Calculated properties

## Föppl-structure lithium peroxide, biaxial ε∥ = +0.8%, (0001) plane
HSE results
calculated electronic band gap: 4.3 eV
experiment: unstrained LiO (P63/mmc): optical gap 3.0 eV (powder, 295 K, UV/Vis diffuse reflectance)

## TiSi3O8 in P2/m
GGA-PBEsol results
V/N: 8 Å³/atom

## TiNbVW in F-43m
r2SCAN+D3(BJ) results
V/N: 16 Å³/atom

## GaBAs2 in P-4m2, external pressure of 3 GPa
r²SCAN results
volumetric change: -2.832 %

## ordered In0.5Ga0.25Al0.25As in P-4m2
r²SCAN results
V/N: 26 Å³/atom

## Ta in Im-3m, +2.4% uniaxial strain along [111]
GGA-PBEsol results
remark: doubtful: two programs disagree under PBEsol
ρph(300 K) in the ab plane: 13.75 μΩ cm
phonon resistivity ρph parallel to c at room temperature: 13.60 μΩ cm
electron-phonon coupling parameter: 1.012
experiment: unstrained Ta (Im-3m): resistivity 13.5 μΩ cm (298 K), electron–phonon coupling constant 0.65; unstrained Ta (body-centered cubic, Im-3m): resistivity 13.5 μΩ cm (293 K)

## ordered CrSn1.5Ge0.5 in Amm2
PET-OMat-S (machine-learned potential) results
enthalpy of formation: 0.3 eV atom⁻¹

## MgPb3S2Se2 in Pmm2
r²SCAN results
a-axis lattice constant: 4.147 angstrom
lattice constant b: 5.948 angstrom
c: 8.450 angstrom
mass per unit volume: 6.915 g/cm3
average distance from each atom to its closest neighbor: 2.877 angstrom

## MgZn2SSe2 in P3m1
r²SCAN results
enthalpy of formation: -0.9 eV atom⁻¹

## SnPb5Te6 in P-31m
LDA results
compression modulus: 46 GPa

## ordered Sn0.75Ge0.25Se in Pm
r2SCAN+rVV10 results
V/N: 26 Å³/atom

## Ba4BiCl5 in Immm
GGA-PBEsol results
V/N: 37 Å³/atom